Simulation summary

* ceria (CeO2) (No. 225), +1.5% (111) biaxial strain: r2SCAN lowest optical phonon at the zone centre (negative if imaginary) 255.8 cm⁻¹, mean lattice thermal conductivity at 300 K 12.16 W/(m K), lattice thermal conductivity across the c axis at 300 K 11.64 W/(m K), lattice thermal conductivity along the c axis at 300 K 13.21 W/(m K), mean lattice thermal conductivity at 300 K with a single isotope of each element 12.18 W/(m K) [expt.: unstrained CeO2 (Fm-3m): thermal conductivity = 11.5 W/(m K) (ceramic, 311 K, not fully dense, bulk density 6.20 g/cm3, high vacuum apparatus), thermal conductivity = 11.5 W/(m K) (ceramic, 311 K, bulk density 6.20 g/cm3, not fully dense), thermal conductivity = 12.1 W/(m K) (ceramic, 99+% pure, density 7.0 g/cm3)]
* Ga4Se5S (Cm): HSE06+D3(BJ) volume 21.8 Å³ per atom
* Pt3Ni2Au (No. 123), at p = 2.5 GPa: AM05 net moment 0.36 μB per atom
* Re3S5Se (No. 156): optPBE-vdW energy of formation -0.32 eV per atom
* aluminum tetraoxycarbide (Al4CO4) (No. 82): HSE06 (remark: without LO-TO splitting) top optical phonon 845 cm⁻¹
* Ba2LaNbO6 (R-3): PET-OMAD-S (machine-learned potential) volume 16.1 Å³ per atom [expt.: Ba2LaNbO6 (C2/m): volume = 16.10 Å³/atom (diffraction)]
* fluorite calcium fluoride, -1.5% [111] uniaxial strain: G0W0+BSE binding energy of the lowest direct exciton 1.315 eV, energy of the lowest bright exciton 9.783 eV, refractive index at 589 nm with excitons 1.522 [expt.: unstrained CaF2 (Fm-3m): exciton binding energy = 1 eV (single crystal, from exciton peak to conduction band bottom, spectra accuracy about 0.6 eV, X-ray emission/quantum yield spectra), refractive index = 1.434 (average index)]
* CaTiIr2Ge (No. 119): revTPSS energy of formation -0.60 eV per atom
* RbK2TlI4 (No. 10): SevenNet-l3i5 (machine-learned potential) (remark: without LO-TO splitting) top optical phonon 102 cm⁻¹
* V2AgCu (P4mm): PET-MAD-S 1.6 (machine-learned potential) bulk modulus 148 GPa
* Mg3CdB8 (No. 191): MACE-MPA-0 (machine-learned potential) shear modulus (Hill average) 88.45 GPa, Young's modulus (Hill average) 225.8 GPa, elastic constant C11 383.9 GPa, elastic constant C12 112.1 GPa, elastic constant C13 60.81 GPa, elastic constant C33 300.3 GPa
* In2Ga2AsSbP2 (No. 6): HISS calculated band gap 1.06 eV